{"formula": "Cs₂NiBrCl₅", "sg": "I4mm", "case": "-1.2% (001) biaxial strain", "xc": "MS0", "remark": "doubtful", "mean electron effective mass [electron masses]": 1.33}
{"formula": "Pb₄SSe₂Te", "sg": "P4/mmm", "xc": "MACE-MPA-0 (machine-learned potential)", "elastic constant C44 [GPa]": 12.07, "Poisson's ratio (Hill average)": 0.294, "longitudinal speed of sound in a polycrystal [km/s]": 2.998, "transverse speed of sound in a polycrystal [km/s]": 1.618, "elastic Debye temperature [K]": 171.2}
{"formula": "α-carbon monoxide", "case": "uniaxially strained by -1.2% along [001]", "xc": "r2SCAN+D3(BJ)", "onset of strong absorption (10 per μm) [eV]": 6.415, "reflectance at 589 nm [%]": 3.095, "refractive index at 589 nm": 1.427, "extinction coefficient at 589 nm": 0.000, "refractive index at 193 nm": 1.920, "extinction coefficient at 193 nm": 0.147, "experimental value": "CO (P213): refractive index 1.3 (film, at 632.8 nm, 20 K, laser interferometry)"}
{"formula": "CsMnOSe", "sg": "P4/nmm", "case": "at the lattice parameters of TlMnOSe", "xc": "r²SCAN", "net magnetic moment [μB per atom]": 1.00}